Simulation summary

In3Ga3Se4Te2 in Cm, No. 8 | LDA | harmonic average of the effective mass of holes over crystal directions 0.157 m_0
CuSO4 in Pnma, neutral Cu interstitial, 48-atom cell, from the pure elements | PET-OMat-S (machine-learned potential) (remark: not the ground state) | formation energy 0.32 eV
O1-NiO2 in P-3m1, No. 164, Se_O center, sublattice concentration 1/18 | GW (G0W0@HSE06) | computed maximum gap around the Fermi energy 1.714 eV | computed energy gap between occupied and unoccupied states 1.714 eV
ZrNiCuAl in P-6m2, No. 187, Hf_Zr center (8-fold site), sublattice concentration 1/8 | BEEF-vdW | electronic DOS in a window of about ±0.4 eV centered on the Fermi energy 0.599 states/eV per atom
Pd4NiIn5(110) slab in P4/mmm, No. 123, 6.8 Å thin film | HSE06 | electronic DOS in a window of about ±0.2 eV centered on the Fermi energy 0.383 states/eV per atom
Sc3Ti5N8 in R-3m, No. 166, neutral Ti_Sc center, relative to the pure elements, supercell of 32 atoms | LDA (remark: doubtful: it includes the strain energy of another functional's geometry) | formation energy 0.70 eV
IrCoGa2(110) slab in P4/mmm, No. 123, 8.3 Å thin film | PBEsol | net spin moment 0.03 μB per atom
MgRuGa in I4mm, No. 107 | PBEsol | formation energy per atom -0.22 eV per atom
Ba3As2Bi in P-62m, No. 189 | BEEF-vdW | atomic volume 40.7 Å³ per atom
Ti5CuSb2 in C2/c, No. 15, neutral Vac_Ti center (15-fold site), relative to the pure elements, supercell of 32 atoms | PET-MAD-S 1.6 (machine-learned potential) | formation energy 1.98 eV
Ti2CGe MAX phase, neutral Vac_C center, relative to the pure elements, supercell of 32 atoms | PBEsol (remark: doubtful) | formation energy 3.00 eV
PdNi7 in P4/mmm, No. 123 | WC | electronic DOS in a window of about ±0.4 eV centered on the Fermi energy 1.508 states/eV per atom | spin polarisation of the electronic states near the Fermi level -62.36 % | largest local magnetic moment (spin contribution) 0.692 Bohr magnetons
In7Sn5 in Pmm2, No. 25 | PBEsol | compression modulus 48 GPa
Mn3FeCo4 in Pmm2, No. 25 | PBEsol | crystallographic density Dx 9.429 g/cc | average nearest-neighbour interatomic distance 2.392 Å | lattice parameter along the a axis 2.432 Å | b-axis lattice constant 3.882 Å | c-axis lattice parameter 8.515 Å | mean Fe–neighbor distance (12 nearest neighbors) 2.428 Å
V10Mn in C2/m, No. 12 | HSE06 (remark: doubtful: it includes the strain energy of another functional's geometry) | formation energy per atom 0.09 eV per atom
MgYScAl in F-43m, No. 216, neutral Y_Al center, relative to the pure elements, supercell of 32 atoms | PBEsol | formation energy 2.48 eV
Sr2Au2Sb(100) slab in Immm, No. 71, 11.4 Å thin film | r2SCAN | electronic DOS in a window of about ±0.2 eV centered on the Fermi energy 0.274 states/eV per atom
Rh4NiZnIn2 in P4/mmm, No. 123, neutral Vac_Rh center, relative to the pure elements, supercell of 32 atoms | PBEsol | formation energy 0.76 eV
MgTe2 in Pnnm, No. 58, Se_Te center, sublattice concentration 1/32 | r2SCAN+D3(BJ)-ATM (remark: doubtful: it includes the strain energy of another functional's geometry) | energy of substitution -0.34 eV
Hf2Sn2S3Se5 in P3m1, No. 156, Br_Se center (site 3 of 5), sublattice concentration 1/15 | HSE06+D3(BJ) (remark: doubtful) | computed maximum gap around the Fermi energy 0.856 eV | net magnetic moment of the simulation cell (spin only) 0.500 Bohr magnetons | largest local magnetic moment (spin contribution) 0.109 Bohr magnetons
CrSCl in Pmmn | vdW-DF | atomic volume 21.8 Å³ per atom
ZrS3 in P21/m, No. 11 | vdW-DF-C09 | computed maximum gap around the Fermi energy 1.011 eV | computed energy gap between occupied and unoccupied states 1.011 eV; vs measured: optical gap = 2.17 eV (monoclinic, single crystal, optical transmission)
LiLuSe2 in R-3m, No. 166 | PBEsol | Hill shear modulus 30.98 GPa | Hill-averaged Young's modulus 76.25 GPa | elastic constant C11 106.7 GPa | elastic constant C12 26.91 GPa | elastic constant C13 22.74 GPa | elastic constant C33 73.59 GPa
Os3Pd4 in C2/m | LDA | electronic DOS in a window of about ±0.4 eV centered on the Fermi energy 1.014 states/eV per atom
Y4CuIn(110) slab in P21/m, No. 11, 8.3 Å thin film | HISS | electronic DOS in a window of about ±0.2 eV centered on the Fermi energy 0.684 states/eV per atom
ZrSe3 in P21/m, No. 11 | SG4 | computed maximum gap around the Fermi energy 0.307 eV | computed energy gap between occupied and unoccupied states 0.307 eV; vs measured: optical gap = 1.25 eV (ZrSe3 type)
Yb2SnGe2 in P4/mbm, No. 127 | r2SCAN (remark: doubtful: two programs disagree under PBEsol) | c-axis lattice parameter 4.281 Å; vs measured: a = 7.403, c = 4.353 Å (single crystal, single-crystal XRD)
Si2S3Se in Cm, As substituting for S (site 2 of 3), 1 in 24 | rVV10 | energy of substitution 2.06 eV
CoPdAu2In in P3m1, No. 156, neutral In_Au center (11-fold site), 30 atoms/cell | r2SCAN | electronic DOS in a window of about ±0.4 eV centered on the Fermi energy 0.459 states/eV per atom | net magnetic moment of the simulation cell (spin only) 0.095 Bohr magnetons | largest local magnetic moment (spin contribution) 2.139 Bohr magnetons
RhPd5(010) slab in Cmmm, No. 65, 17.4 Å thin film | PBEsol | electronic DOS in a window of about ±0.2 eV centered on the Fermi energy 2.044 states/eV per atom
AgCu in P21/m, (001) surface, 12.0 Å film | PBEsol | computed band gap Eg 0.00 eV
PdAu2Ag5 in Pbam, No. 55, Ni_Ag center (site 1 of 3), 10% Ni doping | r2SCAN | lattice parameter along the a axis 5.728 Å | b-axis lattice constant 11.48 Å | c-axis lattice parameter 4.028 Å | avg. dopant–NN distance (12 neighbors) 2.820 Å | relative variation of the volume per atom -2.489 %